## orthorhombic TaMoPt2 (space group #25)
DFT (r2SCAN) results
ρ: 17.72 g/cm3
average nearest-neighbor distance: 2.764 Å
unit cell dimension a: 2.767 Å
b: 4.535 Å
c: 4.983 Å
mean Ta-site bond distance (CN = 12): 2.812 Å

## tetragonal HfSnO4 (space group #115)
rev-vdW-DF2 results
heat of formation: -2.7 eV atom⁻¹

## BaMoP2O8 (space group C2/m)
DFT-PBEsol results
unit cell dimension a: 8.395 Å
b: 5.267 Å
c: 7.768 Å
ρ: 4.103 g/cm3
average nearest-neighbor distance: 1.680 Å
cell angle beta (conventional cell): 94.00 deg
lab value: a = 8.211, b = 5.276, c = 7.816 Å (diffraction structure refinement, on the paper's own axes)

## bcc Si (space group #229)
DFT-PBE results
average DOS within approximately ±0.2 eV of the Fermi level: 0.461 states/eV per atom
average electron speed at the Fermi level: 17.81 10⁵ m/s
total-energy difference E − E_Pm-3m: 179.7 meV per atom

## SrCaTa2O6 (space group I-42m)
DFT-PBEsol results
mean atomic volume: 13 A^3/atom

## Cu2O (space group Pn-3m), -1.2% biaxial strain in the (110) plane
DFT-PBEsol results
remark: without LO-TO splitting
highest Γ-point phonon frequency: 663 cm^-1
lab value: unstrained Cu2O (Pn-3m): highest zone-centre phonon 79 meV (Γ4- (Γ15-) mode)

## rhombohedral Zr2Ti2CN3 (space group #166), (0001)-plane biaxial strain: +1.5%, cell clamped out of plane
DFT-PBEsol results
average DOS within approximately ±0.2 eV of the Fermi level: 0.343 states/eV per atom
E_strain: 8.809 meV per atom
average in-plane stress (tensile positive): 8.709 GPa

## rhombohedral Ga2SbBr (space group #166)
DFT-PBE results
remark: without LO-TO splitting
highest Γ-point phonon frequency: 139 cm^-1

## orthorhombic TiSi (space group #65), (001) in-plane biaxial strain of +2.25%
RPBE results
mean atomic volume: 15 A^3/atom

## rhombohedral HgZnSeTe (space group #160)
SevenNet-l3i5+D3(BJ) (machine-learned potential) results
min. optical phonon freq. at Γ (imag. as negative): 25.41 cm^-1

## orthorhombic PbMgSSe (space group #25)
MACE-MPA-0 (machine-learned potential) results
min. optical phonon freq. at Γ (imag. as negative): 63.95 cm^-1

## InYAl2N4 (space group P-42m)
DFT-PBE results
mean atomic volume: 14 A^3/atom

## nevskite (BiSe) (space group #164)
r²SCAN+D3(BJ) results
remark: doubtful: it includes the strain energy of another functional's geometry
heat of formation: -0.4 eV atom⁻¹
lab value: formation enthalpy -46.1 kJ/mol (298.15 K)

## orthorhombic Ag2O3 (space group #43)
DFT-PBEsol results
hole effective mass (harmonic mean over directions): 2.777 m_0

## tetragonal TiTaO4 (space group #115), P = 8 GPa
DFT (r2SCAN) results
magnetic moment: 0.2 Bohr magnetons per atom

## trigonal Nb2Mo2SSe7 (space group #156), (0001) in-plane biaxial strain of -0.5%
GFN1-xTB (tight binding) results
mean atomic volume: 18 A^3/atom

## W3MoS2Se6 (space group Pm), +3% uniaxial strain along [010]
HSE06@PBE results
computed min. direct gap: 1.714 eV

## trigonal SnSi2CGe2 (space group #156)
DFT-PBE results
remark: doubtful: the cell's symmetry or starting geometry may have kept it from a lower structure
average DOS within approximately ±0.2 eV of the Fermi level: 0.229 states/eV per atom

## hexagonal WN (space group #186)
DFT-PBEsol results
average DOS within approximately ±0.2 eV of the Fermi level: 0.666 states/eV per atom

## η-AuSn4 (space group Ccce), +1% biaxial strain in the (001) plane, other dimensions held
revTPSS results
average DOS within approximately ±0.2 eV of the Fermi level: 0.458 states/eV per atom
E_strain: 2.172 meV per atom
average in-plane stress (tensile positive): 1.396 GPa

## Sb3InSe2Te4, freestanding sheet, +1.5% in-plane uniaxial strain perpendicular to the shortest lattice vector
DFT-PBE results
in-plane transverse strain: -0.298 %

## GaAlPAs (space group Pmm2), +1% biaxial strain in the (001) plane
DFT (LDA) results
E_strain: 1.643 meV per atom
average in-plane stress (tensile positive): 1.217 GPa

## hexagonal NiGe (space group #194)
RPBE results
average DOS within approximately ±0.2 eV of the Fermi level: 0.467 states/eV per atom
average electron speed at the Fermi level: 6.895 10⁵ m/s

## rhombohedral Hf2Zr2SnO10 (space group #166)
DFT (r2SCAN) results
hole effective mass (harmonic mean over directions): 0.858 m_0